* wurtzite gallium phosphide in No. 186: HSEsol calculated electronic band gap 2.14 eV; vs observed: GaP (P63mc): band gap 2.19 eV (nanostructure, film, 10 K, photoluminescence excitation)
* Zn₃CdSeTe₃ in No. 156: Stillinger-Weber (force field) lowest zone-center optical phonon frequency (negative if imaginary) 40.76 1/cm
* MnTe in P63/mmc, +2.25% shear strain between [11-20] and [0001]: GGA-PBE net magnetization 0.00 Bohr magnetons per atom
* MoW₂GeSi₅ in No. 8, uniaxial strain ∥ [001]: +1.5%: GGA-PBE electronic DOS in a window of about ±0.2 eV centered on the Fermi energy 0.116 states/eV per atom, E_strain 3.242 meV per atom, axial stress under uniaxial loading (tensile positive) 4.991 GPa
* Li2TaNbO6 in R-3: revPBE calculated electronic band gap 2.94 eV
* monoclinic TaBiBa₂O₆, (100) plane strained biaxially by -1%: WC E_strain 2.912 meV per atom, mean in-plane stress σ_∥ (positive = tensile) -3.016 GPa
* zeta-niobium pentoxide, uniaxial strain ∥ [010]: -1.6%: HSE06+D3(BJ) calculated direct gap E_g,dir 4.193 eV; vs observed: unstrained Nb2O5 (orthorhombic, Pbam): band gap 3.5 eV
* Ga₂InAlP₃As in No. 6: PET-OMat-S (machine-learned potential) V/N 22.9 Å³/atom
* Heusler SnFeCo₂ in No. 225: PET-OMat-S (machine-learned potential) formation energy -0.02 eV per atom
* face-centered cubic gold: GGA-PBEsol ρ_calc 19.23 g/cm³, mean NN distance 2.887 Å, a-axis length 4.082 Å, ⟨d_NN⟩ (Au site, 12-fold coordination) 2.887 Å; vs observed: density 19.3 g/cm³ (native gold), a = 4.07 Å (fcc, 298 K)
* mercury sulfide (HgS) in No. 186: Stillinger-Weber (force field) V/N 25.1 Å³/atom; vs observed: HgS (F-43m): volume 25.05 Å³/atom (diffraction)
* In2Al2AsSb3 in Pmm2: r²SCAN hole effective mass (harmonic mean over directions) 0.124 m₀
* NaCu2 in Fd-3m, on the lattice of NaPt2: GGA-PBEsol calculated electronic band gap 0.00 eV
* SnSiO4 in P2, at 3 GPa: LDA electron band mass 0.36 m₀
* MnNaSb in No. 129, uniaxial strain ∥ [110]: +1%: GGA-PBEsol maximum local spin moment 3.608 μ_B, E_strain 0.396 meV per atom, axial stress under uniaxial loading (tensile positive) 0.517 GPa; vs observed: unstrained MnNaSb (PbFCl type, P4/nmm): ordered moment 4.08 μB (for Mn, extrapolated to 0 K)
* Ba2Zr6BCl17 in I4/m: GGA-PBEsol a-axis length 11.45 Å, c-axis lattice parameter 9.848 Å, ρ_calc 3.693 g/cm³, mean NN distance 2.527 Å, shortest bond length from Zr to its first coordination sphere 2.281 Å, longest Zr bond length in the first coordination shell 2.643 Å; vs observed: a = 11.473, c = 9.881 Å (diffraction)
* Ta₄C₃N in No. 42, +3.38% shear, axes [100] and [010]: GGA-PBE N(E_F) 0.610 states/eV per atom, shear stress τ 3.972 GPa
* tin monosulfide (SnS), freestanding sheet, cell parameters taken from SnSe: LDA IP 5.18 eV
* gallium telluride (GaTe), freestanding sheet, uniaxial strain ε_yy = +6%, y in-plane and ⊥ shortest lattice vector: HSE06@PBE calculated direct gap E_g,dir 1.748 eV
* Pd₂LaP₂ in No. 139, (001) plane strained biaxially by +1.2%: PET-OMat-S (machine-learned potential) E_strain 2.102 meV per atom, mean in-plane stress σ_∥ (positive = tensile) 1.560 GPa
* SnS2, sheet: HSE calculated direct gap E_g,dir 2.639 eV
* Ni₄Pd₈PtCo₃ in No. 160, P = 16 GPa: GGA-PBEsol a-axis length 2.606 Å, c-axis lattice parameter 99.65 Å, ρ_calc 12.40 g/cm³, mean NN distance 2.497 Å, shortest bond length from Pd to its first coordination sphere 2.517 Å, longest Pd bond length in the first coordination shell 2.739 Å
* cubic perovskite potassium niobate: GGA-PBEsol (remark: doubtful) minimum nearest-neighbour distance for Nb 1.990 Å
* ordered Sn₀.₇₅Ge₀.₂₅O₂ in No. 47: WC (remark: doubtful: the gap is so narrow that the bands may be crossed or inverted) calculated electronic band gap 0.12 eV